DFT results

- MgZnO2 (No. 156), (11-20) slab, 8.2 Å film: HSE06 hybrid DFT calculated minimum direct energy gap 3.633 eV; vs experimental value: MgZnO2 (alloy, P63mc): band gap 4.5 eV (film)
- GaAlTe2 (No. 156): PET-MAD-S 1.6+D3(BJ) (machine-learned potential) formation energy from the elements -0.45 eV per atom
- Au2InGa2 (No. 194), neutral antisite gold on the indium sublattice, 30-atom cell, from the pure elements: GGA-PBE E_form 0.63 eV
- CoNiGeSi (No. 11): GGA-PBEsol formation energy from the elements -0.47 eV per atom
- pyrite FeS2, manganese atom occupying an iron lattice site, 1 in 8: RPBE (remark: doubtful: it includes the strain energy of another functional's geometry) energy of substitution 0.06 eV
- Ni3IrSi4 (No. 6), neutral antisite iridium on the nickel sublattice (site 2 of 3), 32-atom cell: r2SCAN meta-GGA D(E) averaged from about 0.4 eV below to about 0.4 eV above EF 0.257 states/eV per atom
- α-WSi2, (1 1 0) slab, 6.8 Å film: GGA-PBE WF 4.51 eV; vs experimental value: WSi2 (I4/mmm): work function 4.62 eV
- Sc2Se3 (No. 62), (0 1 0) slab, 3.8 Å film: PW91 ionization energy 6.20 eV
- MgZnSe2 (No. 160), (11-20) slab, 6.2 Å film: GGA-PBE EA 3.60 eV
- wurtzite InN (P63mc), (11-20) surface, 8.8 Å film: GGA-PBE EA 4.90 eV; vs experimental value: InN (P63mc): electron affinity 5.8 eV (approximate value)
- As2Se3 (No. 14), nanosheet, 1 layer: PBE+D3(BJ) cleaving energy 0.43 J/m²
- hcp Y (No. 194), (0001) slab, 11.1 Å film: WC calculated energy band gap 0.00 eV; vs experimental value: bulk Y (α, P63/mmc): band gap 0 eV (a metal, no gap)
- NiCu2 (No. 225), (1 1 1) slab, 19.0 Å film: WC (remark: doubtful: it includes the strain energy of another functional's geometry) surface energy per unit area 1.19 J/m²
- SnSi3CGe3 (No. 25), gallium atom occupying a tin lattice site, 1 in 4: GGA-PBEsol D(E) averaged from about 0.4 eV below to about 0.4 eV above EF 0.153 states/eV per atom
- 3C-SiC (F-43m): optB88-vdW mixing enthalpy (reference states: C and Si, both in space group Fd-3m) -295.4 meV atom⁻¹
- MgSnN2 (P3m1), neutral N vacancy (next to 1 Mg and 3 Sn), under -2% of biaxial strain in the (0001) plane, 36-atom cell, from the pure elements: GGA-PBE E_form 1.49 eV